Simulation summary

Calculations on B$_{2}$NP (P-6m2, no. 187) with rev-vdW-DF2 yield a second-order elastic constant C$_{33}$ of 34.58 GPa and a second-order elastic constant C$_{44}$ of 10.61 GPa. With DFT (r2SCAN), we obtain for PtInGa (F-43m) a density of electronic states g(E) within roughly 0.2 eV on either side of the Fermi level of 0.366 states/eV per atom and an average Fermi velocity of 11.34 10⁵ m/s. With DFT (PBE), we obtain for cobalt(II) oxide (CoO) (R-3m, no. 166) (remark: doubtful: this method may have relaxed the cell to another structure than the given one) an atomic volume of 9.2 Å3/atom. When CoO (Fm-3m) is measured, the volume is 9.65 Å³/atom (diffraction). Calculations on nickel oxide (NiO) (Fm-3m, no. 225) with DFT (PBEsol) (remark: not the ground state; doubtful) yield a net magnetization of 0.34 μB per atom.